DFT results

Experiment gives unstrained BaSi2 (P-3m1) a volume of 25.20 Å³/atom (diffraction). According to SG4, SrSi2-type BaSi2 (ε_biax = +2% in the (111) plane) has a volume of 25.2 Å3/atom. At the DFT (PBEsol) level, orthorhombic Ru2Ge [Immm] shows a volume of 14.1 Å3/atom. At the DFT (LDA) level, monoclinic MgGaAlSe2Te2 [C2] shows a volume of 27.3 Å3/atom. At the DFT (r2SCAN) level, rhombohedral V2AlC [R-3m] shows a volume of 12.1 Å3/atom.